{"formula": "Nb3B4", "sg": "Immm", "xc": "r2SCAN+D3(BJ)-ATM", "volume [Å³/atom]": 10.4, "measured": "volume = 10.97 Å³/atom (diffraction)"}
{"formula": "SrPdAuSiGe", "sg": "C2", "xc": "PET-OMat-S (machine-learned potential)", "volume [Å³/atom]": 20.3}
{"formula": "Be2SbN3", "sg": "Cmc21", "case": "at 10 GPa", "xc": "optPBE-vdW", "volume [Å³/atom]": 9.4}
{"formula": "cesium nitrate (CsNO3)", "sg": "Pmmn, orthorhombic", "case": "(100) in-plane biaxial strain of -1%", "xc": "r2SCAN", "volume [Å³/atom]": 17.3, "measured": "unstrained CsNO3 (P31): volume = 17.70 Å³/atom (diffraction)"}
{"formula": "nickel vanadium phosphide NiVP2", "sg": "P6_3/mmc, hexagonal", "xc": "SevenNet-l3i5 (machine-learned potential)", "volume [Å³/atom]": 13.1}
{"formula": "MgScNO", "sg": "P4/mmm, tetragonal", "xc": "PBEsol", "volume [Å³/atom]": 10.5}
{"formula": "intermetallic TiPt4Al3", "sg": "I4/mmm, tetragonal", "xc": "N12", "volume [Å³/atom]": 14.6}
{"formula": "Pb3CdSe4", "sg": "R-3m", "xc": "r2SCAN", "volume [Å³/atom]": 27.7}